MgTa2O6 [P42/mnm] / r2SCAN+D4 / enthalpy of formation -3.18 eV/atom
LiCaAlF6 (LiCAF) / r2SCAN0 / atomic volume 11.4 Å³/atom [measured: volume 11.63 Å³/atom (diffraction)]
β′-CuZn / revTPSS / atomic volume 12.2 Å³/atom [measured: volume 12.77 Å³/atom (diffraction)]
Co3Al2Si3O12 garnet / DFT-r2SCAN / compression modulus 188 GPa
eulytite-type Bi4Ge3O12 / BLYP / isotropic shear modulus 36.5 GPa / isotropic modulus of elasticity E 84.1 GPa / Poisson's ratio (polycrystalline average) 0.151 / C11 90.0 GPa / C12 15.2 GPa / C13 15.2 GPa [measured: C11 115.8 GPa (single crystal, 298 K), C12 27 GPa (single crystal, 298 K)]
Tl3AsSe3 [R3m] / SCAN / enthalpy of formation -0.34 eV/atom
pyrite-type RuO2 / DFT-PBEsol / magnetic moment per atom 0.00 μ_B/atom
filled skutterudite CeFe4P12 [No. 204] / DFT-PBE / enthalpy of formation -0.69 eV/atom
NaBO2 [No. 167] / DFT-HSE06 / enthalpy of formation -2.34 eV/atom [measured: formation enthalpy -977 kJ/mol (298 K)]
half-Heusler YPtSb / vdW-DF3-opt2 / unit-cell parameter a 6.574 angstrom [measured: a = 6.516 Å (diffraction)]
LiSrAl3N4 [No. 2] / r2SCANh / computed min. direct gap 4.37 eV
Cs2ZnGe3S8 [P21/c] / revPBE+D3 (remark: it relaxed far from the starting structure) / enthalpy of formation -0.76 eV/atom
rock-salt CrN / BLYP (remark: the same as without the splitting, since it is a metal in BLYP) / frequency of the highest optical mode at Γ with LO–TO splitting 503 cm-1
Cs2HfF6 [No. 164] / BEEF-vdW / computed min. direct gap 7.21 eV
FeSb2O4 [No. 135] / PBE+D3 (remark: D3 may have made this false; the highest of several in any direction) / LO(Γ) frequency 667 cm-1
Zn3P2S8 [P-4n2] / B3LYP / unit-cell parameter a 8.035 angstrom / lattice constant c 9.300 angstrom [measured: a = 7.823, c = 9.053 Å (diffraction)]
KEuSiS4 [No. 4] / HSEsol / local spin moment on Eu 6.13 μ_B
CrSb2 [No. 58] / DFT-PBE (remark: in its own antiferromagnetic order) / magnetic moment per atom 0.00 μ_B/atom [measured: CrSb2 (I4/mcm): saturation moment per atom 0.4 μB (saturation moment)]
MnSn2 [No. 140] / DFT-PBE (remark: in its own antiferromagnetic order) / magnetic moment per atom 0.00 μ_B/atom
beta-GaS [P63/mmc] / r2SCANh, Reuss's bound, as under hydrostatic pressure / compression modulus 14 GPa [measured: bulk modulus 37 GPa]
orthorhombic ErFeO3 / revPBE (remark: 4f moments left out) / local spin moment on Fe 3.58 μ_B [measured: ordered moment 4.6 μB (orthorhombic perovskite, for Fe, neutron diffraction)]
β-Ga2O3 / r2SCAN0 / computed min. direct gap 5.58 eV [measured: smallest direct gap 4.9 eV (β, ARPES)]
VCl3 [No. 148] / PBE0 / local spin moment on V 1.75 μ_B
KF [No. 225], r2SCAN-optimized structure / an optimally tuned hybrid / computed band gap 11.69 eV [measured: band gap 10.5 eV]
LaB6 [No. 221] / AM05 / isotropic shear modulus 132 GPa / isotropic modulus of elasticity E 319 GPa / Poisson's ratio (polycrystalline average) 0.205 / C11 488 GPa / C12 25.8 GPa / C13 25.8 GPa [measured: Young's modulus 400 GPa, Poisson's ratio 0.2, C11 453.3 GPa (single crystal, 300 K, sound velocity), C12 18 GPa (single crystal, 200 K, ultrasonic)]
SmCrO3 [Pnma] / r2SCANh (remark: 4f moments left out) / local spin moment on Cr 2.38 μ_B
RbTbSe2 [No. 166] / revPBE / atomic volume 32.5 Å³/atom [measured: volume 30.37 Å³/atom (153 K, diffraction)]
Cr23C6 [No. 225] / vdW-DF2 / magnetic moment per atom 0.00 μ_B/atom
Na2MnGe2Se6 [No. 140] / HSE06+D3 (remark: D3 may have made this false; in its own antiferromagnetic order) / magnetic moment per atom 0.00 μ_B/atom
LuNiC2 [No. 38] / DFT-HSE06 / atomic volume 11.5 Å³/atom
BaGa4Se7 [No. 7] / BLYP / enthalpy of formation -0.89 eV/atom
Pb5(PO4)3Cl [P63/m] / DFT-r2SCAN / computed min. direct gap 4.05 eV